{"formula": "tetragonal KMnSb", "sg": "P4/nmm, no. 129", "xc": "DD-r2SCANH", "computed minimum direct band gap [eV]": 1.744, "largest atomic spin magnetic moment [Bohr magnetons]": 4.212, "observed": "ordered moment = 4 μB (for Mn, 11 K, neutron powder diffraction)"}
{"formula": "chalcopyrite AgGaSe2", "case": "sheared by +3.38% between the [001] and [110] axes", "xc": "PET-OMat-S+D3(BJ) (machine-learned potential)", "total energy per atom referenced to zero strain [meV atom⁻¹]": 1.667, "shear stress σs [GPa]": 0.614}
{"formula": "tetragonal Co5Pd", "sg": "P4/mmm, no. 123", "case": "biaxial ε∥ = +3%, (110) plane", "xc": "EAM (force field)", "total energy per atom referenced to zero strain [meV atom⁻¹]": 9.133, "average in-plane normal stress (+ tensile, − compressive) [GPa]": 3.694}
{"formula": "tetragonal UPd5Al2", "sg": "I4/mmm, no. 139", "case": "(110) biaxial strain, ε∥ = +2.25%, ε⊥ = 0", "xc": "DFT (PBEsol)", "⟨dNN⟩ [angstrom]": 2.678, "shortest Pd–neighbor distance in the first coordination shell [angstrom]": 2.598, "longest Pd bond length in the first coordination shell [angstrom]": 3.208}
{"formula": "triclinic MgAs4O8", "sg": "P-1, no. 2", "xc": "DFT (PBEsol)", "remark": "doubtful: it relaxed to a cell whose proportions differ from the given one's by over 8%", "V/N [Å3/atom]": 14.0}
{"formula": "GeSiO4", "sg": "Cmmm", "xc": "DFT (PBEsol)", "remark": "without LO-TO splitting", "highest optical phonon frequency at Γ [cm-1]": 871}
{"formula": "orthorhombic PuSi", "sg": "Pnma, no. 62", "xc": "DFT (r2SCAN)", "formation energy [eV/atom]": -0.75}
{"formula": "rhombohedral Co2PtNi3", "sg": "R-3m, no. 166", "xc": "DFT (PBEsol)", "electronic DOS in a window of about ±0.4 eV centered on the Fermi energy [states/eV per atom]": 1.255, "spin polarization around the Fermi energy [%]": -60.58, "largest atomic spin magnetic moment [Bohr magnetons]": 1.801}
{"formula": "VCrPt6", "sg": "P4/mmm", "case": "+1.5% biaxial strain in the (001) plane, other dimensions held", "xc": "BEEF-vdW", "electronic DOS in a window of about ±0.2 eV centered on the Fermi energy [states/eV per atom]": 1.078, "spin polarization around the Fermi energy [%]": 50.10, "largest atomic spin magnetic moment [Bohr magnetons]": 3.258, "total energy per atom referenced to zero strain [meV atom⁻¹]": 8.853, "average in-plane normal stress (+ tensile, − compressive) [GPa]": 6.156}
{"formula": "orthorhombic KNaCu2S2", "sg": "Pmma, no. 51", "case": "Cm-ordered, unlike-pair fraction 57%", "xc": "PET-OMat-S (machine-learned potential)", "polycrystalline transverse sound velocity [km/s]": 2.631, "Debye temperature from elastic wave velocities [K]": 320.0}
{"formula": "monoclinic CuFeBr2I2", "sg": "C2, no. 5", "xc": "HISS", "computed energy band gap [eV]": 2.33}
{"formula": "orthorhombic SrCuMnGe2", "sg": "F222, no. 22", "case": "ordered, space group I-4m2", "xc": "DFT (PBEsol)", "cell length a [angstrom]": 5.942, "unit cell dimension b [angstrom]": 5.946, "cell parameter along the c axis [angstrom]": 10.43, "volumetric mass density [g/cm3]": 6.330, "⟨dNN⟩ [angstrom]": 2.618}
{"formula": "cubic MgCdGe", "sg": "F-43m, no. 216", "case": "+0.75% strain applied along the [111] axis", "xc": "HISS", "remark": "doubtful: the result may have an error that comes from the set-up or the analysis", "total energy per atom referenced to zero strain [meV atom⁻¹]": 0.600, "stress along the uniaxial loading direction (positive for tension) [GPa]": 1.108}
{"formula": "tetragonal BaSrCaFeO6", "sg": "P42/mmc, no. 131", "xc": "hybrid DFT (HSE06)", "remark": "doubtful: it includes the strain energy of another functional's geometry", "relative energy E_rel (reference: F-43m ordering) [meV atom⁻¹]": -3.212}
{"formula": "tetragonal CsAlF4", "sg": "P4/mmm, no. 123", "xc": "PET-OMat-S+D3(BJ) (machine-learned potential)", "highest phonon frequency at q = 0 for the cell used in the calculation [cm-1]": 667.0}
{"formula": "TaRh3B", "sg": "Pm-3m", "xc": "DFT (r2SCAN)", "incompressibility [GPa]": 263}
{"formula": "monoclinic Se3Te2", "sg": "Cc, no. 9", "case": "biaxial ε∥ = +3.6%, (001) plane", "xc": "MGGAC", "mh* (harmonic average over directions) [m0]": 0.963}
{"formula": "Pb3SnSe4", "sg": "R-3m", "xc": "GFN1-xTB (tight binding)", "V/N [Å3/atom]": 25.0}
{"formula": "trigonal Ir2Co3Ag", "sg": "P3m1, no. 156", "xc": "PET-OMat-S (machine-learned potential)", "Hill shear modulus [GPa]": 85.49, "VRH Young's modulus [GPa]": 221.5, "elastic modulus C11 [GPa]": 359.4, "elastic modulus C12 [GPa]": 135.0, "elastic modulus C13 [GPa]": 89.79, "elastic modulus C33 [GPa]": 293.1}
{"formula": "Hf2Sn3S4Se6", "sg": "P3m1", "case": "+0.75% biaxial strain in the (0001) plane", "xc": "rev-vdW-DF2", "mh* (harmonic average over directions) [m0]": 0.285, "total energy per atom referenced to zero strain [meV atom⁻¹]": 1.078, "average in-plane normal stress (+ tensile, − compressive) [GPa]": 0.981}
{"formula": "tetragonal BaSrW2O8", "sg": "I-4, no. 82", "xc": "hybrid DFT (HSE06)", "CBM effective mass [m0]": 1.82}
{"formula": "monoclinic Ca2IrGaO6", "sg": "C2/m, no. 12", "case": "biaxial ε∥ = -0.75%, (010) plane", "xc": "DFT (r2SCAN)", "electronic DOS in a window of about ±0.2 eV centered on the Fermi energy [states/eV per atom]": 0.368, "spin polarization around the Fermi energy [%]": -98.55, "largest atomic spin magnetic moment [Bohr magnetons]": 1.116, "total energy per atom referenced to zero strain [meV atom⁻¹]": 1.395, "average in-plane normal stress (+ tensile, − compressive) [GPa]": -2.557}
{"formula": "Si2H7NS", "sg": "Cc", "case": "+0.75% biaxial strain in the (001) plane", "xc": "rVV10", "total energy per atom referenced to zero strain [meV atom⁻¹]": 0.112, "average in-plane normal stress (+ tensile, − compressive) [GPa]": 0.250}
{"formula": "WPd2NiGe2", "sg": "P-4m2", "case": "at 6 GPa", "xc": "DFT (LDA)", "computed energy band gap [eV]": 0.00}